{"formula": "CuPdRhS4", "sg": "Imma", "case": "(011) surface, ending in Pd over Cu", "xc": "DFT-r2SCAN", "work function [eV]": 4.3}
{"formula": "HgGeTe", "sg": "P3m1, no. 156", "case": "(0001) surface, top layer Hg, then Ge", "xc": "r2SCAN+rVV10", "work function [eV]": 3.6}
{"formula": "Co3Ga2Al", "sg": "P4/mmm, no. 123", "case": "(110) surface, top layer Co3Ga2Al, then Co3Ga2Al", "xc": "DFT-r2SCAN", "work function [eV]": 4.9}
{"formula": "CaFe4Al8", "sg": "I4/mmm, no. 139", "case": "(110) surface, top layer CaFe2, then 2 Al", "xc": "DFT-r2SCAN", "work function [eV]": 3.1}
{"formula": "AgRuO4", "sg": "I41/a", "case": "(103) surface, ending in AgO over O", "xc": "DFT-r2SCAN", "work function [eV]": 5.3}
{"formula": "PrAu2In", "sg": "Fm-3m", "case": "(111) surface, ending in Au over Pr", "xc": "DFT-r2SCAN", "work function [eV]": 4.0}
{"formula": "TmCuGe", "sg": "P63/mmc, no. 194", "case": "(10-10) surface, top layer a half layer of Tm, then CuGe", "xc": "DFT-r2SCAN", "work function [eV]": 2.6}
{"formula": "Sr3CaFe4O12", "sg": "Amm2, no. 38", "case": "(011) surface, top layer a half layer of O, then SrCaFe2O2, 4 O and Sr2Fe2O", "xc": "DFT-r2SCAN", "work function [eV]": 5.8}
{"formula": "YCoC2", "sg": "Amm2, no. 38", "case": "(111) surface, top layer Co, then Y", "xc": "DFT-r2SCAN", "work function [eV]": 3.2}
{"formula": "rock-salt GaTe", "case": "(111) surface, top layer Te, then Ga", "xc": "DFT-r2SCAN", "work function [eV]": 3.9}
{"formula": "filled skutterudite UFe4P12", "case": "(310) surface, top layer P, then 2 P and 2 P", "xc": "DFT-r2SCAN", "work function [eV]": 4.7}
{"formula": "Nb6Co16Si7 G phase", "case": "(100) surface, top layer 4 Si, then Nb", "xc": "DFT-r2SCAN", "work function [eV]": 4.5}
{"formula": "Zr3NiO", "sg": "Cmcm, no. 63", "case": "(010) surface, top layer a half layer of O, then Zr", "xc": "DFT-r2SCAN", "work function [eV]": 3.5}
{"formula": "Rh", "case": "(111) surface, top layer Rh, then Rh", "xc": "DFT-r2SCAN", "work function [eV]": 5.1, "measured": "work function = 5.4 eV (fcc, (111) face)"}
{"formula": "PuMoB4", "sg": "Pbam, no. 55", "case": "(100) surface, top layer B (out of PuMoB2), then B, PuMoB (out of PuMoB2) and B", "xc": "DFT-r2SCAN", "work function [eV]": 4.0}
{"formula": "Ag2Zn", "sg": "I4/mmm", "case": "(103) surface, ending in Ag2Zn over Ag2Zn", "xc": "DFT-r2SCAN", "work function [eV]": 4.6}
{"formula": "Y2Co2Cu", "sg": "Immm, no. 71", "case": "(101) surface, top layer a half layer of Cu, then Y", "xc": "DFT-r2SCAN", "work function [eV]": 2.9}
{"formula": "PrMn4Al8", "sg": "I4/mmm, no. 139", "case": "(110) surface, top layer a half layer of PrMn2, then 2 Al", "xc": "DFT-r2SCAN", "work function [eV]": 3.5}
{"formula": "ThAu2", "sg": "P6/mmm, no. 191", "case": "(10-10) surface, top layer Au, then Au", "xc": "DFT-r2SCAN", "work function [eV]": 4.2}
{"formula": "oP10-CrB4", "case": "(101) surface, top layer B, then B and Cr", "xc": "DFT-r2SCAN", "work function [eV]": 5.3}
{"formula": "TiTa5C3", "sg": "C2/m, no. 12", "case": "(001) surface, top layer Ta, then Ta2C and Ta", "xc": "DFT-r2SCAN", "work function [eV]": 4.7}
{"formula": "GdCu4In", "sg": "F-43m, no. 216", "case": "(111) surface, top layer Gd, then Cu", "xc": "DFT-r2SCAN", "work function [eV]": 2.8}
{"formula": "UNi2Ge2", "sg": "I4/mmm, no. 139", "case": "(101) surface, top layer U, then Ni", "xc": "DFT-r2SCAN", "work function [eV]": 2.5}
{"formula": "HfTiAs2", "sg": "P63mc", "case": "(10-10) surface, ending in As (out of HfTiAs) over HfTi (out of HfTiAs) and 2 As", "xc": "DFT-r2SCAN", "work function [eV]": 4.2}
{"formula": "CaMnIrGe2", "sg": "I-4m2, no. 119", "case": "(101) surface, top layer Mn, then Ge", "xc": "DFT-r2SCAN", "work function [eV]": 4.2}
{"formula": "Ti2Fe2RhIrAl2", "sg": "P-4m2, no. 115", "case": "(100) surface, top layer TiFeIrAl, then TiFeRhAl", "xc": "DFT-r2SCAN", "work function [eV]": 4.6}
{"formula": "6-MnP4", "sg": "P-1, no. 2", "case": "(010) surface, top layer MnP4, then MnP2", "xc": "DFT-r2SCAN", "work function [eV]": 4.8}
{"formula": "ZrMn4Al", "sg": "F-43m, no. 216", "case": "(111) surface, top layer Al, then Mn", "xc": "DFT-r2SCAN", "work function [eV]": 4.5}
{"formula": "Ca2RhCuGa", "sg": "Imm2", "case": "(011) surface, ending in Ca over Rh", "xc": "DFT-r2SCAN", "work function [eV]": 3.1}
{"formula": "Hf6N5", "sg": "C2/m, no. 12", "case": "(131) surface, top layer Hf6N5, then Hf6N5", "xc": "DFT-r2SCAN", "work function [eV]": 2.6}
{"formula": "CaLaMg", "sg": "P4/nmm, no. 129", "case": "(001) surface, top layer Ca, then Mg", "xc": "DFT-r2SCAN", "work function [eV]": 3.1}
{"formula": "Ca2Ir2Ge", "sg": "C2/c, no. 15", "case": "(11-1) surface, top layer Ca, then Ge", "xc": "DFT-r2SCAN", "work function [eV]": 3.0}